DFT results

TiSi4C5 [Cm]; HSE06; mean atomic volume: 11.0 Å³ per atom
Ag1 Co1 Ga1 Zn1 [F-43m]; HSE06; mean atomic volume: 14.8 Å³ per atom
TiSi2C3 [I-4m2], +0.75% uniaxial strain along [001]; PBEsol; mean atomic volume: 11.2 Å³ per atom
SrYAu2Zn2 [C2/m]; PBEsol; mean atomic volume: 22.2 Å³ per atom
Dy2CuAu [Fm-3m]; r²SCAN; mean atomic volume: 22.1 Å³ per atom
Ir3 V1 [Pmmn]; r²SCAN; mean atomic volume: 13.8 Å³ per atom; vs lab value: Ir3 V1 (Pm-3m): volume 13.85 Å³/atom (diffraction)
Bi1 In6 Sb1 Te4 [C2/m]; PET-OMAD-S (machine-learned potential); mean atomic volume: 28.8 Å³ per atom
Mo5 Zr1 [P4/mmm]; PBEsol; mean atomic volume: 16.2 Å³ per atom
Si6 Ta2 Zr1 [C222]; r²SCAN; mean atomic volume: 15.0 Å³ per atom
O6 Pb1 Ru1 Te1 [P312], +2% biaxial strain in the (0001) plane; HISS; mean atomic volume: 14.3 Å³ per atom
Cr2 Ge1 Si1 Y1 [I4mm]; HSE06 (remark: not the ground state; doubtful); mean atomic volume: 18.1 Å³ per atom
Cd1 Pb2 Sn1 Te4 [R-3m]; BEEF-vdW; mean atomic volume: 34.1 Å³ per atom
Cd1 Cl4 Cu2 [P-42m]; MS-B86bl; mean atomic volume: 25.1 Å³ per atom
Hf3VN4 [P-6m2]; LDA; mean atomic volume: 10.4 Å³ per atom
Nb3 Pd8 Ti1 [Immm]; r²SCAN; mean atomic volume: 15.8 Å³ per atom
Al3PAs2 [P63mc]; GFN1-xTB (tight binding); mean atomic volume: 21.5 Å³ per atom
alpha-beryllia, +1.5% biaxial strain in the (11-20) plane; Tersoff (force field); mean atomic volume: 7.6 Å³ per atom; vs lab value: unstrained BeO (P63mc): volume 6.90 Å³/atom (diffraction)
Br2 Li1 Na1 [P4/mmm]; PBEsol; mean atomic volume: 23.2 Å³ per atom
Nb3Cu2Al [P4/mmm]; LDA; mean atomic volume: 14.7 Å³ per atom
Fe1 Ge1 La1 [I4<sub>1</sub>md]; PBEsol (remark: not the ground state); mean atomic volume: 20.8 Å³ per atom
Bi1 Ga2 S8 Sb1 [Cmmm]; r²SCAN; mean atomic volume: 22.5 Å³ per atom
S1 Si1 Te1 [R-3m]; r²SCAN+rVV10; mean atomic volume: 22.7 Å³ per atom
La1 O1 Sb1 Ta1 [P4/nmm]; r²SCAN; mean atomic volume: 21.5 Å³ per atom
BaSr2SnO [P4/mmm]; MS0; mean atomic volume: 29.4 Å³ per atom
Al1 B1 In2 N4 [I-4]; PBEsol; mean atomic volume: 11.1 Å³ per atom
paramontroseite vanadium dioxide; HSE06; mean atomic volume: 10.7 Å³ per atom; vs lab value: volume 11.21 Å³/atom (diffraction)
Al2 Ge1 N4 Zn1 [I-4]; PET-OMAD-S (machine-learned potential); mean atomic volume: 10.9 Å³ per atom
Y2RhSi [Amm2]; PBEsol; mean atomic volume: 21.2 Å³ per atom
As4 In2 Mg1 Sn1 [I-42m], at 0.5 GPa; MACE-MPA-0+D3(BJ) (machine-learned potential); mean atomic volume: 27.9 Å³ per atom
zinc-blende beryllium selenide; PBEsol; mean atomic volume: 16.8 Å³ per atom
strontium hafnate [Cmcm], -1.5% biaxial strain in the (010) plane; optPBE-vdW; mean atomic volume: 13.7 Å³ per atom
Bi1 Ca4 N1 Te1 [Cmcm]; r²SCAN; mean atomic volume: 26.5 Å³ per atom